A sheet of FeNiSe4 (C2/m) (1 layer) was studied in rVV10, where its theoretical band gap equals 0.00 eV.
Within HSE06, the (010) surface of YbPtGe (Pnma) (8.7 Å film) is found to have a theoretical band gap of 0.00 eV. Experiment gives bulk YbPtGe (Pnma) a band gap of 0 eV (a metal, no gap).
Within PBEsol, the (001) surface of Y2NiAl4Si2 (I4/mmm) (9.5 Å film) is found to have a theoretical band gap of 0.00 eV.
The (0 1 0) facet of orthorhombic Rh3Zn2Al (Cmmm, #65) (6.3 Å slab) was studied in HSE06, where its theoretical band gap equals 0.00 eV.
Within HSE12s, the (1 1 0) facet of tetragonal ScZrP2 (P4/mmm, #123) (7.9 Å slab) is found to have a theoretical band gap of 0.00 eV.
The (1 0 0) facet of tetragonal Cd4FeOSe4 (I-4, #82) (18.1 Å slab) was studied in PBEsol, where its theoretical band gap equals 0.00 eV.
Within PBEsol+DMFT, the (0 0 1) facet of tetragonal Ta4NbC4 (I4/m, #87) (4.4 Å slab) is found to have a theoretical band gap of 0.00 eV.
The (1 0 0) facet of tetragonal BaPtPdIn2 (P4/nmm, #129) (9.5 Å slab) was studied in HSE06, where its theoretical band gap equals 0.00 eV.